With HSE06@PBE, we obtain for InGaN2 (Pmc21) (-1.5% uniaxial strain along [001], other dimensions held) a calculated energy band gap of 1.52 eV. In the lab, In0.5Ga0.5N (alloy, wurtzite, P63mc) shows a band gap of 1.75 eV (film, 295 K, optical absorption).